Computed values

- CsCl-type YAu: vdW-DF3-opt2 cell volume per atom 23 Å³ per atom [measured: volume 22.54 Å³/atom (diffraction)]
- chromium arsenide in Pnma: HSE06+D3 (remark: in its own antiferromagnetic order) magnetization M 0.0 μB per atom [measured: CrAs (zincblende, F-43m): saturation moment per atom 1.5 μB (film, 300 K, epitaxial on GaAs(001), field in plane, SQUID magnetometry)]
- cadmium silicon phosphide in I-42d: DFT-LDA elastic stiffness constant C33 117 GPa, elastic stiffness constant C44 57.1 GPa, elastic stiffness constant C66 56.1 GPa
- Pb4(BO3)2(SO4) in P21/c: GGA-PBE lattice constant a 7.076 Å, cell length c 9.767 Å, interaxial angle β 109.43 deg